Computed values

[DFT (r2SCAN)] tetragonal NbCo2Al [No. 123]: formation enthalpy = -0.28 eV atom⁻¹
[DFT-PBEsol] rhombohedral MgCd3TeSe3 [No. 160] (remark: without LO-TO splitting): highest phonon wavenumber at q = 0 (without LO–TO splitting) = 270 cm^-1
[DFT (r2SCAN)] hexagonal SrAgAs [No. 187]: mean atomic volume = 25.3 Å³ per atom [expt.: SrAgAs (P63/mmc): volume = 24.55 Å³/atom (diffraction)]
[hybrid DFT (HSE06)] orthorhombic Mn2HfTeO8 [No. 65], ferromagnetic order: calculated band gap = 0.00 eV
[mTASK] orthorhombic LiGaSe2 [No. 72]: electron band mass = 0.45 m₀
[rev-vdW-DF2] γ-GeTe, under an applied pressure of 1 GPa: absorption edge at α = 10 μm⁻¹ = 0.579 eV, optical reflectivity at a wavelength of 589 nm = 81.07 %, absorption index k at 589 nm = 6.621, real part of the complex refractive index at 193 nm = 1.797, absorption index k at 193 nm = 2.101 [expt.: GeTe (distorted rock-salt, R3m) at ambient pressure: refractive index = 6 (electronic part, low-frequency (long-wavelength) limit)]
[DFT-PBEsol] Hf2MnRh [P4/mmm]: formation enthalpy = -0.61 eV atom⁻¹
[rVV10] monoclinic C18H10I2N2 [No. 14] (remark: doubtful: two programs disagree under rVV10): electron band mass = 3.32 m₀